Simulation summary

## YZrBi [I4/mmm], on the lattice of ScZrBi
r2SCAN+SOC results
DOS within ~0.2 eV of E_F: 0.854 states/eV per atom

## CaCo2SiSb [I4mm]
RPA@r2SCAN results
heat of formation: -0.4 eV per atom

## In3Al2AsN2P2 [Cm]
hybrid DFT (HSE06) results
mean atomic volume: 19 Å3/atom

## ordered Ga0.5Al0.5As0.5Sb0.5 [Pmm2]
DFT (r2SCAN) results
remark: without LO-TO splitting
highest-frequency Γ mode without LO–TO splitting: 349 cm⁻¹

## LaAsO4 [I41/amd]
DFT (r2SCAN) results
D_calc: 5.125 g/cm³
mean distance to the closest neighbouring atom: 1.825 Å
lattice parameter a: 7.398 Å
unit cell dimension c: 6.578 Å
average distance from As to its 4 nearest neighbors: 1.700 Å

## zinc-blende beryllia
AFQMC results
mean atomic volume: 7 Å3/atom
experiment: BeO (P63mc): volume 6.90 Å³/atom (diffraction)

## TaW2Si6 [C222]
DFT-PBEsol results
remark: without LO-TO splitting
highest-frequency Γ mode without LO–TO splitting: 432 cm⁻¹

## NbNi2 [Fd-3m]
r2SCAN+rVV10 results
heat of formation: -0.2 eV per atom

## boron monoselenide [R-3m], +1% biaxial strain in the (0001) plane
PBEsol on HSE06 bands + SOC results
electron mobility (directional average, 300 K): 404.4 cm²/(V s)
mean electron mobility in the plane of strain at 300 K: 440.7 cm²/(V s)
μ_n (300 K, normal to strain plane): 331.9 cm²/(V s)
⟨μ_h⟩ in the strained plane (300 K): 227.9 cm²/(V s)

## HfWIn4 [F-43m]
DFT (r2SCAN) results
mean atomic volume: 21 Å3/atom

## K2H2SSe [Pm]
rMGGAC results
orientationally averaged effective hole mass (harmonic average): 1.140 mₑ

## K2BaTa2O7 [I4/mmm], at 4 GPa
MACE-MPA-0 (machine-learned potential) results
remark: without LO-TO splitting
highest-frequency Γ mode without LO–TO splitting: 819 cm⁻¹

## CsK2Tl2H5 [C2/m]
hybrid DFT (HSE06) results
computed bandgap: 0.9 eV

## Ag4Ge2S4TeSe [Cm]
DFT-PBEsol results
polycrystalline shear wave velocity: 1.718 km/s
Debye temperature from elastic constants: 201.5 K

## Zr3GeO8 [P-43m]
DFT (LDA) results
mean atomic volume: 10 Å3/atom
experiment: Zr3GeO8 (I-42m): volume 10.91 Å³/atom (diffraction)

## AlSiP [R3m]
DFT (LDA) results
computed bandgap: 1.0 eV

## AgInC4N4 [P-43m], at 6 GPa
MGGAC results
computed bandgap: 4.4 eV

## ordered HgS0.2Se0.2Te0.6 [R3m]
Stillinger-Weber (force field) results
elastic stiffness constant C44: 14.72 GPa
Poisson's ratio from the Hill-averaged bulk and shear moduli: 0.348
longitudinal acoustic velocity (polycrystalline average): 2.924 km/s
polycrystalline shear wave velocity: 1.410 km/s
Debye temperature from elastic constants: 150.8 K

## BaSbBiO6 [P312]
r2SCAN0+SOC results
computed E_g^dir: 4.700 eV

## Mg2Ta2O7 [C2/m]
mTASK results
orientationally averaged effective hole mass (harmonic average): 1.591 mₑ

## Mn2InP2 [Cmmm], on the lattice of Mn2InB2
hybrid DFT (HSE06) results
computed bandgap: 0.0 eV

## W2Ru2CN [Imm2], on the lattice of Ti2Ru2CN
r2SCAN+SOC results
DOS within ~0.2 eV of E_F: 0.594 states/eV per atom

## CuAlF5 [Immm]
hybrid DFT (HSE06) results
net magnetic moment μ: 0.1 μB/atom

## Fr2Rb4I5Br [C2/m]
DFT (r2SCAN) results
average distance from Br to its 6 nearest neighbors: 3.571 Å
average distance from I to its 6 nearest neighbors: 3.790 Å

## Sr3ZnN2O [P4/mmm]
vdW-DF2 results
orientationally averaged effective hole mass (harmonic average): 0.703 mₑ

## TaRuSb [F-43m], +3.6% uniaxial strain along [001]
PBEsol on HSE06 bands + SOC results
isotropically averaged hole mobility (T = 300 K): 97.26 cm²/(V s)
μ_p (∥ stress, 300 K): 118.9 cm²/(V s)
mean hole mobility transverse to the applied stress at 300 K: 86.41 cm²/(V s)

## ordered Sr0.5Ca1.5N2H [P1]
PET-OMat-S (machine-learned potential) results
incompressibility: 50 GPa

## BaMgZrSe4 [P4/nbm]
DFT (r2SCAN) results
mean atomic volume: 33 Å3/atom

## monoclinic NiTi
DFT-PBEsol results
lattice parameter a: 2.883 Å
unit-cell edge length b: 3.969 Å
unit cell dimension c: 4.858 Å
D_calc: 6.659 g/cm³
mean distance to the closest neighbouring atom: 2.511 Å
β angle of the conventional unit cell: 107.0 deg
experiment: a = 2.904, b = 4.121, c = 4.649 Å (powder, X-ray diffraction, on the paper's own axes), density 6.45 g/cm³ (low-temperature phase, Nitinol, near-equiatomic)

## BTaO4 [F-43m]
DFT (LDA) results
effective mass of electrons: 0.66 mₑ

## AgCu2AsTe4 [I-42m]
TASK results
DOS within ~0.2 eV of E_F: 0.152 states/eV per atom

## Hf3ZrTi2Au3Cu3 [Cmm2], -1.2% uniaxial strain along [001]
DFT (r2SCAN) results
lattice parameter a: 4.735 Å
unit-cell edge length b: 14.22 Å
unit cell dimension c: 6.143 Å
D_calc: 12.08 g/cm³
mean distance to the closest neighbouring atom: 2.737 Å
shortest bond length from Hf to its first coordination sphere: 2.742 Å